DFT results

At the GGA-PBEsol level, the (010) surface of Fe2CoNi3 (space group Cmmm) (15.7 Å film) shows a mean density of states in a window of roughly ±0.2 eV centred on EF of 0.774 states/eV per atom, a spin polarization near EF of -66.75 % and a max. atomic spin moment ms of 2.974 μ_B. At the r²SCAN level, N substituting for O in RuO2 (space group P42/mnm) (25% N) shows a mean density of states in a window of roughly ±0.4 eV centred on EF of 0.778 states/eV per atom. According to HISS, β-KBH4 has a theoretical Eg of 8.05 eV. At the LDA level, Ti4CSb2 (space group I4/mmm) (remark: doubtful: it includes the strain energy of another functional's geometry) shows a formation energy from the elements of -0.64 eV atom⁻¹. According to LDA, the (010) In2Au2Sn surface (space group P2_1/m) (9.4 Å thick film) (remark: doubtful: it includes the strain energy of another functional's geometry) has a surface formation energy of 0.88 J/m2. At the r²SCAN level, the Mo(Ru) defect in YMnRuC2 (space group I-4m2) (1 out of 5) (remark: doubtful: it relaxed to a cell whose proportions differ from the given one's by over 8%) shows a mean density of states in a window of roughly ±0.4 eV centred on EF of 0.357 states/eV per atom, a spin polarization near EF of -11.30 %, a total spin magnetic moment of the cell of 11.84 μ_B and a max. atomic spin moment ms of 2.559 μ_B. At the HSE level, the (110) Y2RuCo surface (space group Fm-3m) (9.4 Å thick film) shows a net magnetic moment μ of 0.43 μB/atom. According to r²SCAN+rVV10, the (100) Ti3In surface (space group Pmmn) (11.8 Å thick film) (remark: doubtful: it includes the strain energy of another functional's geometry) has a surface formation energy of 1.99 J/m2. At the GGA-PBEsol level, Y3AuAl3Ge2 (space group P-62m) shows a second-order elastic constant C33 of 175.1 GPa, a second-order elastic constant C44 of 73.88 GPa, a νH of 0.280, a vL (polycrystal) of 4.880 km s⁻¹, a speed of sound (shear waves, polycrystal) of 2.699 km s⁻¹ and a Debye temperature (elastic) of 330.9 K. At the LDA level, the (010) K2AuAgO4 surface (space group Amm2) (4.3 Å thick film) shows a theoretical Eg of 0.76 eV. According to SOGGA, D022 TiAl3 (space group I4/mmm) has a mean density of states in a window of roughly ±0.4 eV centred on EF of 0.448 states/eV per atom. According to HSE, KNaLiNiO2 (space group I-4m2) (remark: doubtful) has a theoretical Eg of 3.13 eV. According to HSE, Hf2TaAg (space group Ama2) has a mean density of states in a window of roughly ±0.4 eV centred on EF of 0.588 states/eV per atom. At the GGA-PBEsol level, Mg3Rh2Zn4 (space group C2/m) shows a formation energy from the elements of -0.31 eV atom⁻¹. According to r²SCAN+rVV10, the Hg(Cu) defect (site 1 of 2) in tetragonal Cu3AsS4 (1 out of 15) has a mean density of states in a window of roughly ±0.4 eV centred on EF of 0.208 states/eV per atom. At the HSE level, the (10-11) Au4InGa2 surface (space group R-3m) (3.6 Å thick film) shows a theoretical Eg of 0.00 eV. At the rev-vdW-DF2 level, the Au(In) defect in Bi2Te3-type In2Te3 (Au doping level: 12.5%) shows a mean density of states in a window of roughly ±0.4 eV centred on EF of 0.408 states/eV per atom. At the r²SCAN level, the (100) surface of KEuPdO3 (space group C2/m) (6.3 Å film) shows a max. atomic spin moment ms of 6.056 μ_B. Measurements on Mg2SiO4 (Pnma) find an optical gap of 8.4 eV (optical absorption and reflectivity). At the HSE level, Mg2SiO4 (space group Cmc2_1) shows a theoretical widest band gap in the vicinity of the Fermi level of 6.752 eV and a theoretical energy separation between the highest filled and lowest empty states of 6.752 eV. At the HISS level, a 2D sheet of GeP (space group R-3m) (3L) shows an E_vac − E_CBM of 4.52 eV. According to GAM, the (101) Hf3Mn2Ir surface (space group P4/mmm) (12.0 Å thick film) (remark: doubtful: it includes the strain energy of another functional's geometry) has a surface formation energy of 2.05 J/m2. According to GGA-PBEsol, CsCuSe (space group Cmcm) has an electron effective mass of 0.34 m_e. According to r²SCAN+D3(BJ)-ATM, the (110) surface of SrYO (space group C2/m) (7.8 Å film) has a work function of 2.54 eV. According to r²SCAN, the (001) Sr2Rh3Sb4 surface (space group Fmmm) (13.3 Å thick film) has a work function of 3.60 eV.